DFT results

Calculations on WNbCo6 in P4/mmm with PET-OMat-S (machine-learned potential) yield a formation energy of -0.1 eV per atom.
With PET-OMat-S (machine-learned potential), we obtain for alpha-Ge3N4 ((0001) biaxial strain, ε = -2%) a volume of 12 Å³ per atom.
With LDA, we obtain for Mg2SiGeO6 in Cm, no. 8 (remark: doubtful) a hole mass (harmonic mean over directions) of 6.364 m_e.
With PBE, we obtain for bcc Fe (starting from a body-centered cubic lattice) a bulk modulus of 188 GPa. When it is measured, the bulk modulus is 173 GPa (bcc).
Calculations on Zn2SnSiO6 in R3 (+3% biaxial strain in the (0001) plane) with rigid-ion Morse (force field) yield an energy relative to the unstrained cell of 22.76 meV/atom and a mean in-plane stress, positive in tension of 11.30 GPa.
With PBE, we obtain for a freestanding sheet of NbS2 (biaxially strained in plane by +6%) a lowest optical phonon at the zone centre (negative if imaginary) of 156.8 cm⁻¹.
Calculations on fluorite CdF2 in Fm-3m (-1.5% uniaxial strain along [110]) with vdW-DF-C09 (remark: doubtful) yield a hole mass (harmonic mean over directions) of 2.696 m_e.
Calculations on InAlO3 in Cm with MACE-MPA-0 (machine-learned potential) yield a shear modulus (Hill average) of 39.23 GPa, a Young's modulus (Hill average) of 102.6 GPa, a Poisson's ratio (Hill average) of 0.308, a longitudinal speed of sound in a polycrystal of 5.140 km/s, a transverse speed of sound in a polycrystal of 2.709 km/s and an elastic Debye temperature of 396.2 K.
With PBEsol, we obtain for AuCuSn2 in P-3m1, no. 164 (-2.4% [0001] uniaxial strain) a lattice constant a of 4.261 Å, a lattice constant c of 5.107 Å, a density of 10.30 g/cm³, a mean distance to the nearest neighbour of 2.638 Å, a shortest distance from Sn to its first shell of neighbours of 2.723 Å and a longest distance from Sn to its first shell of neighbours of 2.824 Å. Experimentally, unstrained AuCuSn2 (P-3m1) has a = 4.26, c = 5.269 Å (single crystal, X-ray diffraction).
Calculations on HfSSe in Cm, no. 8 with PBEsol yield a density of 6.869 g/cm³, a mean distance to the nearest neighbour of 2.568 Å, a lattice constant a of 12.62 Å, a lattice constant b of 7.343 Å, a lattice constant c of 7.336 Å and a β of the conventional cell of 124.6 °.
Calculations on CuBeN in P21/c with PBEsol yield a bulk modulus of 145 GPa.
Calculations on AgO4I in I-42m, no. 121 with PBE+D3(BJ) yield a lattice constant a of 5.220 Å, a lattice constant c of 7.124 Å, a density of 5.112 g/cm³, a mean distance to the nearest neighbour of 1.915 Å, a shortest distance from O to its first shell of neighbours of 1.811 Å and a longest distance from O to its first shell of neighbours of 1.811 Å. As measured, AgO4I (I41/a) has a density of 5.57 g/cm³.
Calculations on a sheet of Sn3WS4Se4 with HSE06 yield a computed band gap of 0.0 eV.
With PET-OMAD-S (machine-learned potential), we obtain for Ir2Pd in I4/mmm, no. 139 (uniaxially strained by -3% along [001], zero transverse strain) an energy relative to the unstrained cell of 18.33 meV/atom and a uniaxial stress, positive in tension of -14.40 GPa.
Calculations on HgZn7S6Te2 in P3m1, no. 156 with SevenNet-0 (machine-learned potential) yield a shear modulus (Hill average) of 19.36 GPa, a Young's modulus (Hill average) of 52.29 GPa, an elastic constant C11 of 84.70 GPa, an elastic constant C12 of 48.67 GPa, an elastic constant C13 of 39.30 GPa and an elastic constant C33 of 101.9 GPa.
Calculations on PbSnO2 in P4/nmm, no. 129 with r2SCAN+rVV10 yield a shear modulus (Hill average) of 20.99 GPa, a Young's modulus (Hill average) of 53.45 GPa, an elastic constant C11 of 90.44 GPa, an elastic constant C12 of 83.48 GPa and an elastic constant C13 of 18.52 GPa.